HSEsol predicts that CaCN<sub>2</sub> (calcium cyanamide) (space group R-3m) has a theoretical band gap of 4.68 eV.
Experimentally, BN (F-43m) at ambient pressure has a volume of 5.91 Å³/atom (diffraction). r2SCAN meta-GGA predicts that BN (space group F-43m) (at 4 GPa) has a volume of 5.8 Å³/atom.
DFT-LDA predicts that In<sub>2</sub>GaN<sub>3</sub> (space group P-3m1) (remark: doubtful: the gap is so narrow that the bands may be inverted) has an electron effective mass of 0.22 m_e.
Experimentally, unstrained GaP (F-43m) has a hole mass of 0.5 m_e (298 K). r2SCAN meta-GGA predicts that zinc-blende gallium phosphide (space group F-43m) (under biaxial strain of +0.8% in the (001) plane) has a hole mass (harmonic mean over directions) of 0.221 m_e, an energy relative to the unstrained cell of 1.210 meV/atom and a mean in-plane stress, positive in tension of 1.191 GPa.
Measurements on GaN (P63mc) find a band gap of 3.44 eV (2H, direct). HSE06@PBE gives wurtzite GaN (space group P63mc) a theoretical band gap of 3.21 eV.
Measurements on SiC (3C (zinc blende), F-43m) at ambient pressure find a highest zone-centre phonon of 797.5 cm⁻¹ (292 K, FTIR reflectance). PET-OMAD-S (machine-learned potential) predicts that 3C-SiC (space group F-43m) (at 4 GPa) (remark: without LO-TO splitting) has a highest zone-center phonon of 797 cm-1.
Experiment gives TiRu (Pm-3m) at ambient pressure a volume of 14.47 Å³/atom (diffraction). DFT (PBEsol) gives CsCl-type TiRu (pressure: 6 GPa) a volume of 13.8 Å³/atom.
Measurements on unstrained Ni2Ga3 (P-3m1) find a volume of 13.89 Å³/atom (diffraction). DFT (PBEsol) gives Ni<sub>2</sub>Ga<sub>3</sub> (space group P-3m1) (under biaxial strain of +1% in the (0001) plane) a volume of 13.7 Å³/atom.
PET-OMAD-S (machine-learned potential) gives IrRh (space group P4/mmm) a transverse speed of sound in a polycrystal of 3.489 km/s and an elastic Debye temperature of 480.3 K.
DFT (PBE) gives NiAg2Al (space group F-43m) a density of states within about 0.2 eV of the Fermi level of 0.409 states/eV per atom and a mean Fermi velocity of 8.616 10⁵ m/s.
As measured, AgCl (Fm-3m) has a shear modulus of 7.1 GPa, a Young's modulus of 20 GPa, a C11 of 60.5 GPa (single crystal), a C12 of 36.2 GPa (single crystal, 293 K, ultrasonic) and a C44 of 6.2 GPa (295 K). DFT (PBEsol) gives rock-salt AgCl (space group Fm-3m) (started as P21/m) a shear modulus (Hill average) of 7.80 GPa, a Young's modulus (Hill average) of 22.39 GPa, an elastic constant C11 of 78.63 GPa, an elastic constant C12 of 46.49 GPa, an elastic constant C44 of 4.59 GPa and an energy relative to the rocksalt structure of 0.03 meV/atom.
DFT (PBEsol) predicts that InAlPSb (space group P3m1) (remark: without LO-TO splitting) has a highest zone-center phonon of 339 cm-1.